Computed values

When PbCl₄ (I-42m) is calculated with RPA@r2SCAN, the formation energy from the elements is -0.70 eV per atom.

We ran PBEsol+DMFT on Fe3GaAl2 (P4/mmm) (-2.4% biaxial strain in the (001) plane) and found that its maximum long-time d-shell magnetic moment in the paramagnetic phase is 0.644 Bohr magnetons, its maximum equal-time d-shell moment is 1.764 Bohr magnetons and its m*/m_band is 1.775.

When Ag₃AuSe₂ (R-3m) is calculated with HSEsol, the calculated direct gap Eg,dir is 2.350 eV. Experiment gives Ag3AuSe2 (I4132) a band gap of 0.9 eV (powder, diffuse reflectance).

When ZrPt₇ (Fm-3m) is calculated with HSE12+SOC, the volume per atom is 15.6 Å³ per atom.

We ran DFT (PBEsol) on B8 MgTe ((0001) plane strained biaxially by +1%) (remark: without LO-TO splitting) and found that its highest Γ-point phonon frequency is 304 1/cm.

We ran r2SCAN meta-GGA on Li₂CdSnBr₆ (R3) (remark: doubtful) and found that its electron effective mass is 1.02 m_e.

We ran rVV10 on TaNb3Se2 (P4mm) (+1.5% biaxial strain in the (001) plane) and found that its volume per atom is 20.1 Å³ per atom.

When Sn₂Ge₇Si (P1) is calculated with HSE06 hybrid DFT, the electron effective mass is 0.03 m_e.

When Mg₇CdO₈ (Pmmm) is calculated with MVS, the calculated band gap is 4.07 eV.

When W3Ni2 (C2/m) is calculated with HISS (remark: without LO-TO splitting), the highest Γ-point phonon frequency is 273 1/cm.

When TiMoSi₂ (Pmn2₁) is calculated with SevenNet-0 (machine-learned potential), the Hill shear modulus is 47.02 GPa, the Hill-averaged Young's modulus is 129.3 GPa, the Poisson's ratio from the Hill-averaged bulk and shear moduli is 0.375, the isotropic aggregate VP is 6.385 km s⁻¹, the transverse acoustic velocity vT in polycrystalline form is 2.852 km s⁻¹ and the θD from elastic constants is 394.1 K.

We ran HISS on stannite Cu₂ZnGeS₄ (under uniaxial strain of +0.8% in the [001] direction) and found that its calculated direct gap Eg,dir is 2.378 eV, its strain energy per atom is 0.246 meV/atom and its uniaxial tensile stress (negative in compression) is 0.533 GPa. In experiments on unstrained Cu2ZnGeS4 (stannite, I-42m), the band gap is 2.25 eV (300 K, direct).